Calculated properties

LDA predicts that a slab model of the (112̄0) surface of In₃Te₂ (~9 Å thick, outermost In replaced by Ga) has a calculated energy gap of 0.0 eV.

rVV10 gives a P-for-S substitution (site 6 of 7) in GeSb₄S₇ (P2₁/m) (site fraction 1/28) (remark: doubtful: the moment doesn't fit the electron count, so bands are partly filled on this k-mesh) a total spin magnetic moment of the cell of 0.892 μB and a highest spin moment of any atom of 0.193 μB.

BLYP predicts that Sc₄RhCu₂Ga(101̄0) surface (R3̄m) (thickness t = 4.0 Å) has a calculated energy gap of 0.0 eV.

r2SCAN+rVV10 predicts that a neutral Y vacancy (next to 12 Ni and 4 Y) in Y3HfNi8 (R3m) (36-atom cell, from the pure elements) has a formation enthalpy of 0.0 eV.

r2SCAN predicts that Fe4Pt2Pd2Ni (C2/m) has a formation energy per atom of -0.2 eV/atom.

HISS gives SrNbO₃(100) surface (Pnma) (thickness t = 8.5 Å) (remark: doubtful: it includes the strain energy of another functional's geometry) a surface energy σ of 1.4 J/m^2.

PBEsol gives Np₂NSb(112̄0) surface (R3̄m) (thickness t = 5.0 Å) a surface energy σ of 1.3 J/m^2.

r2SCAN gives Sb substituting for Sn (4-fold site) in MgIr2Sn2 (P2/c) (1 in 12) a substitution energy E_sub of 0.2 eV.

rVV10 predicts that a 2D form of In₂TeS (R3m) (1 ML) has an average electron effective mass of 0.19 mₑ.

MACE-MPA-0 (machine-learned potential) predicts that Na₄OI₂ (I4/mmm) has an average volume per atom of 26 Å3/atom. Experiment gives it a volume of 24.67 Å³/atom (diffraction).

PBEsol gives a Mn-for-Ti substitution in D022 titanium trialuminide (site fraction 1/9) a density of states N(E) averaged over approximately EF ± 0.4 eV of 0.460 states/eV per atom, a DOS spin polarization near EF of 3.44 % and a highest spin moment of any atom of 1.942 μB.

HSE06 predicts that CoPt2Rh12 (I4/m) has a density of states N(E) averaged over approximately EF ± 0.4 eV of 0.831 states/eV per atom, a DOS spin polarization near EF of 2.93 %, a highest spin moment of any atom of 2.499 μB and an alloy formation enthalpy from the I4/m parent compounds PtRh₄ and CoRh₄ of -14.53 meV per atom.

HSE06 gives the neutral Te vacancy (site 5 of 9) in Zn₁₀STe₉ (P1) (calculated in a cell of 40 atoms) a calculated maximum bandgap in the neighbourhood of the Fermi energy of 1.591 eV and a calculated energy gap between occupied and unoccupied states of 1.591 eV.

PBEsol predicts that the (110) surface of PbSnO3 (C2/m) (12.7 Å film) has a surface energy σ of 0.6 J/m^2.

PBEsol gives La₂CuAl₆Si₄(101̄1) surface (R3̄m) (thickness t = 7.2 Å) a surface energy σ of 1.2 J/m^2.

HSE06 predicts that Co₂B (dicobalt boride) (I4/mcm) has a density of states N(E) averaged over approximately EF ± 0.4 eV of 0.233 states/eV per atom, a DOS spin polarization near EF of -25.90 % and a highest spin moment of any atom of 1.669 μB. As measured, it has an ordered moment of 0.8 μB (tetragonal CuAl2-type, for Co).

r2SCAN gives α-PbO2-type germania a Hill-averaged shear modulus GH of 148.7 GPa, a Hill Young's modulus EH of 375.3 GPa, a Poisson's ratio νH in the Hill approximation of 0.262, a longitudinal sound velocity vl (polycrystalline) of 8.524 km s⁻¹, an isotropic aggregate VS of 4.840 km s⁻¹ and an elastic Debye temperature θD of 766.7 K. When GeO2 (amorphous) is measured, the longitudinal speed of sound is 3510 m/s and the transverse speed of sound is 2.21 km/s (290 K). When GeO2 (amorphous, glass) is measured, the Young's modulus is 43.3 GPa. When GeO2 (amorphous, vitreous) is measured, the Poisson's ratio is 0.197 (298 K). When GeO2 (rutile, P42/mnm) is measured, the shear modulus is 150.9 GPa (293 K, Hill average of single-crystal elastic constants, ultrasonic pulse). When GeO2 (tetragonal, P42/mnm) is measured, the Debye temperature is 870 K.

r2SCAN gives CoPtNiSi₃(112̄0) surface (R3m) (thickness t = 7.4 Å) a mean nearest-neighbour distance of 2.259 angstrom and a shortest interatomic distance of 2.142 angstrom.

HSE06 gives a neutral Ba vacancy in BaMnRhP2 (I-4m2) (25-atom cell) a density of states N(E) averaged over approximately EF ± 0.4 eV of 0.453 states/eV per atom.

vdW-DF3-opt1 predicts that AgBi₃O₄Br₂(110) surface (Amm2) (thickness t = 5.9 Å) has an ionisation energy of 5.3 eV.

HSE06 predicts that a neutral O interstitial defect in MgMo₂Si₂ (P4/mbm) (30-atom simulation cell, with respect to the elemental phases) (remark: doubtful: it includes the strain energy of another functional's geometry) has a formation enthalpy of -0.5 eV.

GW (G0W0 from r2SCAN) predicts that a neutral P antisite on the N site (site 5 of 5) in Ga₅AlN₅P (Cm) (calculated in a cell of 36 atoms) has a calculated maximum bandgap in the neighbourhood of the Fermi energy of 1.381 eV and a calculated energy gap between occupied and unoccupied states of 1.381 eV.

MACE-MPA-0 (machine-learned potential) gives the neutral Ir vacancy in Ti₂IrCo₂PtAl₂ (P4̄m2) (32-atom simulation cell, with respect to the elemental phases) (remark: doubtful: it relaxed to a cell whose proportions differ from the given one's by over 8%) a formation enthalpy of 2.5 eV.

LDA gives Ir₂RhAl₈(001) surface (Immm) (thickness t = 5.7 Å) a density of states N(E) averaged over approximately EF ± 0.2 eV of 0.365 states/eV per atom.

r2SCAN gives CsInVCl₆(112̄0) surface (P312) (thickness t = 6.5 Å) (remark: not the ground state) an ionisation energy of 5.0 eV.

PBEsol predicts that a Mo-for-Hf substitution (site 3 of 5) in Hf₅ZrC₃N₃ (P3m1) (site fraction 1/15) has a substitution energy E_sub of 2.0 eV.

r2SCAN+rVV10 gives In₂AuCoSb₂(112̄0) surface (R3̄m) (thickness t = 6.7 Å) a WF of 4.6 eV.

r2SCAN+D3(BJ) predicts that Cs₂K₂OsO₄ (C2/m) (remark: doubtful: it includes the strain energy of another functional's geometry) has a formation energy per atom of -1.4 eV/atom.

r2SCAN gives MgPb₄Se₅(100) surface (C2/m) (thickness t = 6.1 Å) a surface energy σ of 0.4 J/m^2.

PET-MAD-S 1.6 (machine-learned potential) gives SrCaAl₄Po₈ (P422) a Hill-averaged shear modulus GH of 12.77 GPa, a Hill Young's modulus EH of 32.64 GPa, an ω_max(Γ) of the simulation cell of 341.2 cm^-1, an alloy formation enthalpy from the I422 parent compounds SrAl₂Po₄ and CaAl₂Po₄ of 0.368 meV per atom, a Poisson's ratio νH in the Hill approximation of 0.278 and a longitudinal sound velocity vl (polycrystalline) of 2.549 km s⁻¹.

PBEsol gives Zn₄SnGeO₈ (I4̄m2) a length of lattice vector a of 6.015 angstrom and a unit-cell parameter c of 8.504 angstrom.

HSE06 predicts that TaIrO₄(100) surface (C2/m) (thickness t = 5.9 Å) has a mean nearest-neighbour distance of 1.934 angstrom, a geometric slab thickness excluding atomic radii of 4.326 angstrom and a shortest interatomic distance of 1.812 angstrom.